DFT results

Within PBE, pyrope garnet Al2Mg3Si3O12 is found to have an ω_max(Γ) with LO-TO splitting of 1018 cm⁻¹.
Within RPBE, FeLa4Sb2S10 (Pbcm) is found to have a site-resolved spin magnetic moment of Fe of 3.09 Bohr magnetons.
rhombohedral As was studied in MS2, where its C33 equals 42.9 GPa, its C44 equals 55.8 GPa and its C66 equals 50.8 GPa. In experiments on it, the C33 is 59.1 GPa (α-As), the C44 is 22.6 GPa (α-As) and the C66 is 50 GPa (single crystal, ultrasonic pulse echo).
Within vdW-DF-cx, AgSbO3 (Fd-3m) is found to have a lattice constant a of 10.320 angstrom. In experiments on it, a = 10.32 Å (pyrochlore type, X-ray powder diffraction).